Calculated properties

bismuth scandium indium sulfide BiSc7In24S48 (space group R3); DFT-HSE06; theoretical band-gap energy: 1.89 eV
copper zinc gallium sulfide CuZn2GaS4 (space group I-42m), (101) surface; DFT-r2SCAN; γ_surf: 0.64 J/m^2
K-Co-In compound KCo2In9 (space group P6/mmm); r2SCAN+rVV10; atomic volume: 23.0 Å3/atom; vs measured: volume 23.63 Å³/atom (293 K, diffraction)
rock-salt YSb (space group Fm-3m); DFT-r2SCAN; average vacancy-set energy: 2.95 eV
Sc2GeTe (space group R-3m), neutral missing Te atom; DFT-r2SCAN; vacancy-induced Δμ_tot: 0.00 μ_B
ScNiCu (space group Imma); DFT-r2SCAN; net magnetization: 0.00 Bohr magnetons per atom
thallium zinc fluoride Tl2Zn3F8 (space group C2/m), (100) surface; r2SCAN+rVV10; γ_surf: 0.19 J/m^2
Zr-Ir-In compound ZrIr2In7 (space group I4/mmm); DFT-r2SCAN; net magnetization: 0.00 Bohr magnetons per atom
Sc2MoO6 (space group P321), ion: H, by: interstitial, directions: 1; r2SCAN (on a learned potential's structures, which DFT didn't relax again where its forces were small, with any size correction from that potential's own relaxations); migration energy Em of H_i along the easiest route: 1.099 eV
Li2CdGeS4 (space group Pmn21), start: r²SCAN; G0W0@r2SCAN; minimum over k of Ec(k) − Ev(k) in r2SCAN-based G0W0: 4.24 eV; r2SCAN-based G0W0 direct–fundamental gap difference: 0.00 eV; vs measured: band gap 3.1 eV
Ba2P2O7 (space group Pnma); r2SCAN+rVV10; self-trapped hole level depth: 2.13 eV; self-trapping energy for holes: 0.692 eV
Ge3TeSe2 (space group Cm); DFT-HSE06; theoretical lowest direct bandgap: 0.66 eV; bandgap calculated with spin–orbit coupling (SOC): 0.57 eV
Y2AgHg (space group Fm-3m), (211) surface; DFT-r2SCAN; workfunction: 3.24 eV
CuGa2AsTe2 (space group Cc); the study of doping limits (r2SCAN, against HSE06's band edges); p-type doping limit above the VBM: -0.13 eV; upper limit of the Fermi level under n-type doping, measured down from the CBM: 0.50 eV; higher of the two doping limits, each measured into the gap from its band edge: 0.50 eV
hafnium vanadium carbide Hf2V2C3 (space group C2/m); DFT-r2SCAN; density ρ: 9.73 g cm⁻³; ΔE vs. competing phases: 25 meV/atom; cohesive energy Ec: 7.26 eV per atom; density of states at the Fermi level: 0.37 per eV per atom
Sr-Ir-Al compound SrIr2Al9 (space group I41/amd); DFT-r2SCAN; rms group velocity of electrons at the Fermi energy: 3.23 10⁵ m/s; unscreened plasma frequency along a: 1.93 eV; unscreened plasma frequency along b: 1.93 eV; c-axis plasma energy ħω_p: 3.70 eV